Computed values

| Formula | Symmetry | System | Method | Result | lab value |
|---|---|---|---|---|---|
| ordered In0.75Ga0.25P0.25As0.75 | #25 | - | PBE+D3 | theoretical bandgap 0.00 eV | - |
| cubic perovskite lead hafnium oxide | - | - | PBEsol | lowest optical phonon frequency at Γ (imaginary shown as negative) -111.8 cm-1; direction-averaged optical dielectric constant 6.706; n_∞ (orientational average) 2.590; linear birefringence (e-ray index minus o-ray index) 0.000 | - |
| 15R-carborundum | - | under biaxial strain of +0.75% in the (0001) plane | PET-OMat-S (machine-learned potential) | volume 10.6 Å^3/atom | unstrained SiC (P3m1): volume = 10.35 Å³/atom (diffraction) |
| B2 GdAg | #221 | - | LDA | E_form -0.32 eV per atom | - |
| B1 zirconium(IV) carbide | - | uniaxial ε_[001] = +4.5%, ε_⊥ = 0 | PBEsol | electronic density of states near the Fermi level (within about 0.2 eV) 0.160 states/eV per atom; mean magnitude of the group velocity on the Fermi surface 5.482 10⁵ m/s | - |
| InGa3Te4 | P3m1 | - | PET-OMAD-S+D3(BJ) (machine-learned potential) | B_0 34 GPa | - |
| LiBSiS4 | #82 | - | SevenNet-l3i5 (machine-learned potential) | lowest optical phonon frequency at Γ (imaginary shown as negative) 122.2 cm-1 | - |
| ordered W0.8Mo0.2N | #8 | pressure: 4 GPa | CHGNet 0.3.0 (machine-learned potential) | volume 10.2 Å^3/atom | - |
| ordered Ge0.5Sn0.25Si0.25O2 | #1 | under biaxial strain of -1.5% in the (001) plane | PBEsol | theoretical smallest direct gap 3.390 eV | - |
| ordered Hf0.25Ti0.25Zr0.5O2 | #121 | under biaxial strain of +0.75% in the (001) plane | r2SCAN | lowest optical phonon frequency at Γ (imaginary shown as negative) 100.8 cm-1; direction-averaged optical dielectric constant 5.169; n_∞ (orientational average) 2.273; linear birefringence (e-ray index minus o-ray index) -0.154 | - |
| ordered AgTa0.5Nb0.5O3 | #146 | - | PBE | conduction-band effective mass 0.84 m0 | - |
| ordered Ge0.5Si0.5C | #156 | - | PBEsol | volume 11.1 Å^3/atom | - |
| alpha-quartz silicon(IV) oxide | #154 | (0001) plane strained biaxially by -1.5%, remaining dimensions unchanged | PET-OMat-S (machine-learned potential) | energy relative to the unstrained structure 1.910 meV/atom; direction-averaged in-plane stress σ_ip (positive for tension) -1.574 GPa | - |
| BiCaLa | #139 | using the SrCaBi cell parameters | PBEsol | average nearest-neighbour interatomic distance 3.290 Å; mean distance d_avg of the 8 nearest atoms from the La site 3.460 Å | - |
| SnCdSc2O6 | #187 | - | PBEsol0 | theoretical bandgap 0.59 eV | - |
| Fe | Fm-3m | +4.5% biaxial strain in the (110) plane, other dimensions held | PBEsol | average nearest-neighbour interatomic distance 2.407 Å; shortest Fe–X distance (X in the first shell) 2.407 Å; maximum distance from Fe to its first-shell neighbors 2.516 Å | - |